BiMnAsO6 (P312, trigonal) by a Pourbaix diagram (r2SCAN+U, with tabulated energies of ions and oxides) -> peak proportion of atoms other than oxygen and hydrogen passing into solution or the gas phase in the 1.23 to 1.8 V window at pH 0 67 %, volume ratio of oxygen-containing solid products to the parent phase at its least stable potential between 1.23 and 1.8 V at pH 0 0.4, highest energy above the Pourbaix hull at pH 0 for potentials from 1.23 to 1.8 V 0.07 eV atom⁻¹
BiMnTeO6 (C2/c, monoclinic) by a Pourbaix diagram (r2SCAN+U, with tabulated energies of ions and oxides) -> peak proportion of atoms other than oxygen and hydrogen passing into solution or the gas phase in the 1.23 to 1.8 V window at pH 0 100 %, volume ratio of oxygen-containing solid products to the parent phase at its least stable potential between 1.23 and 1.8 V at pH 0 0.4, highest energy above the Pourbaix hull at pH 0 for potentials from 1.23 to 1.8 V 0.14 eV atom⁻¹
MnNbO4 (manganese niobium oxide) (I4_1md, tetragonal) by a Pourbaix diagram (r2SCAN+U, with tabulated energies of ions and oxides) -> peak proportion of atoms other than oxygen and hydrogen passing into solution or the gas phase in the 1.23 to 1.8 V window at pH 0 50 %, volume ratio of oxygen-containing solid products to the parent phase at its least stable potential between 1.23 and 1.8 V at pH 0 0.6, highest energy above the Pourbaix hull at pH 0 for potentials from 1.23 to 1.8 V 0.26 eV atom⁻¹
NiTaO4 (nickel tantalum oxide) (P2/c, monoclinic) by a Pourbaix diagram (r2SCAN+U, with tabulated energies of ions and oxides) -> peak proportion of atoms other than oxygen and hydrogen passing into solution or the gas phase in the 1.23 to 1.8 V window at pH 0 50 %, volume ratio of oxygen-containing solid products to the parent phase at its least stable potential between 1.23 and 1.8 V at pH 0 0.7, highest energy above the Pourbaix hull at pH 0 for potentials from 1.23 to 1.8 V 0.23 eV atom⁻¹
CoTeO4 (P21/c) by a Pourbaix diagram (r2SCAN+U, with tabulated energies of ions and oxides) -> peak proportion of atoms other than oxygen and hydrogen passing into solution or the gas phase in the 1.23 to 1.8 V window at pH 0 100 %, volume ratio of oxygen-containing solid products to the parent phase at its least stable potential between 1.23 and 1.8 V at pH 0 0.0, highest energy above the Pourbaix hull at pH 0 for potentials from 1.23 to 1.8 V 0.09 eV atom⁻¹
wolframite NiWO4 by a Pourbaix diagram (r2SCAN+U, with tabulated energies of ions and oxides) -> peak proportion of atoms other than oxygen and hydrogen passing into solution or the gas phase in the 1.23 to 1.8 V window at pH 0 50 %, volume ratio of oxygen-containing solid products to the parent phase at its least stable potential between 1.23 and 1.8 V at pH 0 0.8, highest energy above the Pourbaix hull at pH 0 for potentials from 1.23 to 1.8 V 0.12 eV atom⁻¹
MnSnO4 (manganese tin oxide) (P2/c, monoclinic) by a Pourbaix diagram (r2SCAN+rVV10, with tabulated energies of ions and oxides) -> peak proportion of atoms other than oxygen and hydrogen passing into solution or the gas phase in the 1.23 to 1.8 V window at pH 0 50 %, volume ratio of oxygen-containing solid products to the parent phase at its least stable potential between 1.23 and 1.8 V at pH 0 0.6, highest energy above the Pourbaix hull at pH 0 for potentials from 1.23 to 1.8 V 0.16 eV atom⁻¹
BiMnO3 (C2/c) by a Pourbaix diagram (r2SCAN+U, with tabulated energies of ions and oxides) -> peak proportion of atoms other than oxygen and hydrogen passing into solution or the gas phase in the 1.23 to 1.8 V window at pH 0 100 %, volume ratio of oxygen-containing solid products to the parent phase at its least stable potential between 1.23 and 1.8 V at pH 0 0.7, highest energy above the Pourbaix hull at pH 0 for potentials from 1.23 to 1.8 V 0.43 eV atom⁻¹